DFT results

In the lab, Tl2S (R3) shows a volume of 28.71 Å³/atom (diffraction). When Tl2S in P4_2/mnm, no. 136 is calculated with rev-vdW-DF2, the volume is 46.1 Å³/atom.